Calculated properties

formula & space group & functional & E$_f$ [eV per atom] & experimental value \\
\hline
cubic titanium(IV) bromide & - & optB86b-vdW & -1.18 & formation enthalpy -618 kJ/mol, or -1.28 eV/atom (298.15 K) \\
ferroselite (iron diselenide) & - & r2SCAN0 & -0.21 & formation enthalpy -108.7 kJ/mol (powder, 298.15 K, assessed thermochemical data) \\
diopside (CaMgSi2O6) & C2/c & rev-vdW-DF2 & -3.09 & formation enthalpy -3201.5 kJ/mol (diopside, 298.15 K) \\
orthorhombic LaNi$_{12}$B$_6$ & #36 & rVV10 & -0.35 & - \\
cubic GdRh$_2$ & #227 & BLYP & -0.78 & formation enthalpy -196.2 kJ/mol (powder, direct synthesis calorimetry) \\
rock-salt EuSe & Fm-3m & r2SCAN & -2.33 & formation enthalpy -2.334 eV/atom (298 K) \\
Heusler Co$_2$TiAl & - & PBE+D3 & -0.66 & formation enthalpy -220 kJ/mol, or -0.57 eV/atom (powder, 298 K, high-temperature direct synthesis calorimetry) \\
tetragonal Tl$_2$TeBr$_6$ & #128 & AM05 & -0.58 & - \\